ScBiO3 [Cc], -1.5% (001) biaxial strain | HSE06 | volume: 13.5 A^3/atom; vs experiment: unstrained ScBiO3 (C2): volume = 13.73 Å³/atom (diffraction)
AgCu [P4/mmm] | HISS+SOC | ΘD (elastic): 267.0 K
Mg2TaO3 [C2/m] | r2SCAN | ΔHf: -2.18 eV per atom
SrCa2Ga3 [P4/mmm] | r²SCAN+SOC (remark: doubtful) | D(E) averaged from about 0.2 eV below to about 0.2 eV above EF: 0.524 states/eV per atom
Ga3Al5As8 [P3m1] | M08-HX | theoretical minimum direct energy gap: 4.293 eV
LiIrS2 [P3m1] | PBEsol+SOC | CBM effective mass: 0.52 m_0
Rb2Ba2AsSb [P4mm] | PET-MAD-S 1.6 (machine-learned potential) | lowest zone-center optical phonon frequency (negative if imaginary): 16.55 cm^-1
Y2Au2Te [P-6m2] | r2SCAN | ΔHf: -1.07 eV per atom
LiPdGa2 [Fm-3m] | MS2 | volume: 14.1 A^3/atom; vs experiment: volume = 13.87 Å³/atom (diffraction)
CaVBr5Cl [P1] | LDA | maximum site-projected spin moment: 1.101 μ_B
LiZrIrSi [F-43m] | mTASK | CBM effective mass: 0.41 m_0
BaMgBiF [P4/nmm] | PET-OMAD-S (machine-learned potential) | volume: 26.3 A^3/atom
ZrTi3B2S2 [P3m1] | PBEsol | D(E) averaged from about 0.2 eV below to about 0.2 eV above EF: 0.516 states/eV per atom | G_Hill: 115.3 GPa | polycrystalline Young's modulus (Hill): 279.7 GPa | C11: 280.7 GPa | C12: 93.86 GPa | C13: 97.87 GPa
Hf4RhPd [P4/mmm] | HSE06 | theoretical energy gap: 0.00 eV
NbMo2C [Cmcm], fixed NbV2C cell | r2SCAN | lowest zone-center optical phonon frequency (negative if imaginary): 171.2 cm^-1
B3PAsSb [P3m1], at p = 8 GPa | N12 (remark: without LO-TO splitting) | maximum zone-center phonon frequency (no LO-TO splitting): 827 cm^-1
Ti2N2O [Cmc21] | PBEsol | ΔHf: -1.91 eV per atom
Hg7Se6Te [R3m], at p = 0.5 GPa | Stillinger-Weber (force field) | volume: 28.6 A^3/atom
Ag3PS4 [P-43m] | BLYP | volume: 24.5 A^3/atom; vs experiment: Ag3PS4 (Pmn21): volume = 21.32 Å³/atom (diffraction)
Mo3Ru2Cu [P4/mmm] | PBEsol | D(E) averaged from about 0.2 eV below to about 0.2 eV above EF: 0.945 states/eV per atom | G_Hill: 114.0 GPa | polycrystalline Young's modulus (Hill): 299.3 GPa | C11: 465.9 GPa | C12: 126.0 GPa | C13: 213.9 GPa
Co2NiAl [P4/mmm], -3% uniaxial strain along [110] | r2SCAN | D(E) averaged from about 0.2 eV below to about 0.2 eV above EF: 0.662 states/eV per atom | Fermi-surface average of vF: 2.595 10⁵ m/s | spin polarization near EF: -62.31 % | maximum site-projected spin moment: 1.691 μ_B | ΔE vs. the undeformed cell: 12.86 meV atom⁻¹ | uniaxial stress (+ tensile, − compressive): -12.51 GPa
V3NbC2N2 [Pmm2] | r2SCAN | density: 6.513 g/cm^3 | mean nearest-neighbor separation: 2.106 Å | lattice parameter a: 2.703 Å | unit cell dimension b: 2.850 Å | c-axis length: 9.856 Å | average nearest-neighbor distance at the 6-coordinate V site: 2.107 Å
IrTeCl [P3m1] | r²SCAN0 | theoretical minimum direct energy gap: 3.422 eV
Zn4STe3 [Amm2] | HSE06 | theoretical energy gap: 1.48 eV